First-principles data

Task: estimate the DFT (r2SCAN) result for Tl₂Sr [P6₃/mmc].
Answer: calculated band-gap energy 0.0 eV

Task: estimate the r2SCANh result for Ga₂Ag₂Se₃S [C2].
Answer: calculated band-gap energy 1.7 eV

Task: estimate the DD-r2SCANH with spin-orbit coupling result for tetragonal silver gallium sulfide.
Answer: calculated band-gap energy 2.6 eV
As measured, it has a band gap of 2.58 eV.

Task: estimate the hybrid DFT (HSE06) result for BaTe₂O₆ [Cmcm].
Answer: calculated band-gap energy 3.4 eV

Q: What does optB86b-vdW give for PdTeSe [P3m1]?
A: The calculated band-gap energy is 0.0 eV.

Task: estimate the an optimally tuned hybrid with spin-orbit coupling result for Ga7AlP8 [F-43m].
Answer: calculated band-gap energy 2.4 eV

Task: estimate the hybrid DFT (HSE06) result for BaSr7Bi16O48 [P-31m].
Answer: calculated band-gap energy 2.9 eV

Task: estimate the DD-RSH-CAM with spin-orbit coupling result for SnZrO₄ [P2/c].
Answer: calculated band-gap energy 6.5 eV

Q: What does r2SCANh give for SnGa₈Zn₁₂Cd₃Ag₈S₃₂ [P1]?
A: The calculated band-gap energy is 2.0 eV.

Task: estimate the hybrid DFT (HSE06) result for Ag₂KSbS₄ [I-42m].
Answer: calculated band-gap energy 1.4 eV

Q: What does hybrid DFT (HSE06) give for Hg₃O₅As [P2₁/c]?
A: The calculated band-gap energy is 2.6 eV.

Task: estimate the DFT (PBEsol) result for NbTi₂C₃ [Pnma].
Answer: calculated band-gap energy 0.0 eV

Task: estimate the r2SCAN+rVV10 result for Ga₃InO₆ [P-1].
Answer: calculated band-gap energy 2.7 eV
Experimentally, (In0.25Ga0.75)2O3 (alloy) has a band gap of 4.55 eV (film).

Q: What does DFT (r2SCAN) give for NiMg₂Ge₂ [C2/m]?
A: The calculated band-gap energy is 0.0 eV.

Q: What does DFT (r2SCAN) give for In₅CoY [P4/mmm]?
A: The calculated band-gap energy is 0.0 eV.

Task: estimate the hybrid DFT (HSE06) result for SnPb₃O₅ [P2₁].
Answer: calculated band-gap energy 3.3 eV